Relaxed structures from a DFT study of InSb (F-43m) with N on 3.12% of the Sb sites (4.5×10²⁰ cm⁻³); periodic array of neutral dopants, at the undoped r2SCAN+rVV10 lattice

They can include metastable forms, forms that only their symmetry keeps from distorting, and reference structures, such as a clean host or a free molecule. Many lattices were held, and may come from another functional.

A doped cell (32 In, 1 N and 31 Sb atoms), relaxed in r2SCAN on the undoped crystal's lattice:
64
Lattice="13.0415 0 0 0 13.0415 0 0 0 13.0415" pbc="T T T"
In 6.57 0.014 0.049
In 13.04 0.001 0.016
In 3.21 3.246 0.049
In 9.783 3.258 0.017
In 6.52 6.52 -0.001
In 13.029 6.472 0.049
In 3.262 9.779 -0.001
In 9.795 9.832 0.049
Sb 4.888 4.882 1.638
Sb 1.623 8.149 1.638
Sb 8.16 8.153 1.637
Sb 4.893 11.419 1.637
Sb 1.522 1.641 1.738
Sb 8.258 1.617 1.736
Sb 11.423 4.785 1.736
Sb 11.4 11.519 1.739
In 3.243 0 3.261
In 6.537 3.259 3.26
In 3.212 6.472 3.274
In 9.782 6.504 3.262
In 0 9.798 3.26
In 6.57 9.83 3.275
In 10.095 0.317 3.577
In 12.724 2.946 3.578
Sb 4.891 1.63 4.89
N 11.411 1.63 4.893
Sb 1.524 4.784 4.881
Sb 8.255 4.785 4.902
Sb 4.89 8.151 4.891
Sb 11.412 8.152 4.89
Sb 1.521 11.519 4.901
Sb 8.258 11.518 4.881
In 12.727 0.317 6.209
In 10.095 2.947 6.207
In 6.536 0.001 6.52
In 3.244 3.258 6.52
In 6.57 6.473 6.507
In 13.039 6.505 6.521
In 3.21 9.831 6.506
In 9.782 9.796 6.521
Sb 1.524 1.62 8.046
Sb 8.255 1.641 8.046
Sb 11.4 4.786 8.046
Sb 11.422 11.518 8.045
Sb 4.893 4.881 8.141
Sb 8.16 8.148 8.143
Sb 1.622 8.153 8.143
Sb 4.888 11.419 8.144
In 3.212 0.015 9.733
In 6.569 3.247 9.734
In 9.794 6.473 9.734
In 13.028 9.83 9.734
In 9.781 0 9.765
In -0.001 3.261 9.765
In 3.261 6.52 9.78
In 6.521 9.78 9.78
Sb 4.89 1.63 11.412
Sb 11.412 1.63 11.41
Sb 1.622 4.883 11.413
Sb 8.16 4.882 11.41
Sb 4.891 8.151 11.41
Sb 11.411 8.151 11.413
Sb 1.623 11.419 11.41
Sb 8.158 11.419 11.413
